First-principles data

| compound | space group | system | method | remark | result | measured |
|---|---|---|---|---|---|---|
| NbRu | P4/mmm | -1.2% axial strain in the [110] direction | PET-OMat-S (machine-learned potential) | - | average volume per atom 16.1 A^3/atom | unstrained NbRu (P4/mmm): volume = 15.21 Å³/atom (diffraction) |
| ordered Hf0.2Zr0.8O2 | I4/m | -1.5% equibiaxial strain in (001) | DFT (PBEsol) | - | average volume per atom 10.5 A^3/atom | - |
| Ru2CoAl3 | P-3m1 | - | DFT (PBE) | - | average volume per atom 13.0 A^3/atom | - |
| Ba3HfSn2O9 | Pmmm | on the lattice of Ba3HfTi2O9 | PW91 | - | conduction-band effective mass 0.27 m0 | - |
| ordered InGa0.5Al0.5O3 | P-6m2 | +0.8% axial strain in the [0001] direction | SCAN | - | conduction-band effective mass 0.24 m0 | - |
| ordered In0.2Ga0.8P | R3m | - | PET-OMat-S (machine-learned potential) | - | enthalpy of formation -0.36 eV/atom | - |
| CdZn3O4 | Amm2 | -1% biaxial strain in the (001) plane | DFT (PBE) | - | calculated energy band gap 0.20 eV | CdZn3O4 (alloy, P63mc): band gap = 2.46 eV (film, near-band-edge luminescence) |
| NaMoS3 | Pm-3m | at 3 GPa | MACE-MPA-0 (machine-learned potential) | without LO-TO splitting | highest optical phonon frequency at Γ 365 cm-1 | - |
| ordered SnGe0.5Si1.5N4 | Pm | (001) plane strained biaxially by +1%, remaining dimensions unchanged | DFT (PBEsol) | - | average nearest-neighbour interatomic distance 1.797 angstrom; d_min(Si–first shell) 1.730 angstrom; longest Si–X distance (X = first-shell neighbor) 1.810 angstrom | - |
| Sr2TiRuO6 | P4/mmm | +0.75% equibiaxial strain in (001) | DFT-LDA | - | N(E) within ~0.2 eV of E_F 0.368 states/eV per atom | - |
| MnFe2 | Cmme | +1.6% equibiaxial strain in (100) | DFT (PBEsol) | - | longest Fe–X distance (X = first-shell neighbor) 2.440 angstrom; ε_⊥ (normal to the (100) plane) -1.759 % | - |
| NaCl-type SmO | - | under 6 GPa | DFT (PBE) | - | net magnetization 2.92 μ_B/atom | - |
| LiMg2 | P-3m1 | +1.5% uniaxial strain along [11-20] | DFT (PBEsol) | - | mean lateral strain ε_lat -0.535 % | - |
| Cs3ZnCl5 | I4/mcm | +1.5% strain along the [100] axis, no transverse cell relaxation | DFT (PBEsol) | doubtful | direction-averaged hole mass m_h (harmonic mean) 2.207 m0 | - |
| GeSi5 | C2/m | - | r2SCAN0 | - | calculated direct gap E_g,dir 1.797 eV | - |
| RhCo3 | R-3m | - | PET-OMat-S (machine-learned potential) | - | minimum optical phonon frequency ω_min at the Γ point (imaginary modes negative) 92.66 cm-1 | - |
| ordered Sc0.6In0.4N | R-3m | -2% axial strain in the [0001] direction | DFT (PBEsol) | - | average volume per atom 11.6 A^3/atom | - |
| LaAgTi2O6 | P4/mmm | +1.2% biaxial strain in the (001) plane | MACE-MPA-0+D3(BJ) (machine-learned potential) | - | strain energy per atom 3.354 meV/atom; average in-plane stress (tensile positive) 3.725 GPa | - |
| lonsdaleite Si | - | - | rVV10 | - | average volume per atom 20.6 A^3/atom | Si (Fd-3m): volume = 20.02 Å³/atom (diffraction) |
| Pb3ZrTi2O9 | Cmm2 | +3.6% axial strain in the [010] direction | DFT (PBE) | - | calculated direct gap E_g,dir 2.631 eV | - |
| Ti3HfCN3 | R3m | - | DFT (PBEsol) | - | average volume per atom 10.0 A^3/atom | - |
| GaN | P-6m2 | - | rev-vdW-DF2 | - | minimum optical phonon frequency ω_min at the Γ point (imaginary modes negative) -83.35 cm-1 | - |
| awaruite (FeNi3) | - | +1% axial strain in the [111] direction | DFT (PBEsol) | - | net magnetization 1.19 μ_B/atom | unstrained FeNi3 (Pm-3m): saturation moment per atom = 1.183 μB (magnetic induction) |
| Mn2OSe | P-4m2 | - | PET-OMat-S (machine-learned potential) | - | average volume per atom 19.5 A^3/atom | - |
| h-BN | P63/mmc | +1.5% biaxial strain in the (0001) plane | r2SCAN+rVV10 | - | strain energy per atom 13.00 meV/atom; average in-plane stress (tensile positive) 15.75 GPa | - |
| GaScO3 | R3c | - | SevenNet-0 (machine-learned potential) | - | enthalpy of formation -2.69 eV/atom | - |
| KLaO2 | R-3m | - | SevenNet-0+D3(BJ) (machine-learned potential) | - | average volume per atom 18.4 A^3/atom | volume = 18.49 Å³/atom (diffraction) |
| B1 YN | - | -1.6% axial strain in the [110] direction | PET-OMat-S+D3(BJ) (machine-learned potential) | without LO-TO splitting | highest optical phonon frequency at Γ 215 cm-1 | - |
| ordered Ge0.5Si0.5O2 | P-6m2 | - | DFT (PBEsol) | doubtful: it includes the strain energy of another functional's geometry | enthalpy of formation -2.17 eV/atom | - |
| ordered Sn0.1Si0.4Ge0.5 | I-4 | +2% strain along the [100] axis, no transverse cell relaxation | GFN1-xTB (tight binding) | - | calculated energy band gap 0.37 eV | - |
| TiGeC2 | P63mc | - | SCAN | - | calculated energy band gap 1.62 eV | - |
| VPtSe4 | P-3m1 | - | DFT-LDA | doubtful: it includes the strain energy of another functional's geometry | enthalpy of formation -0.48 eV/atom | - |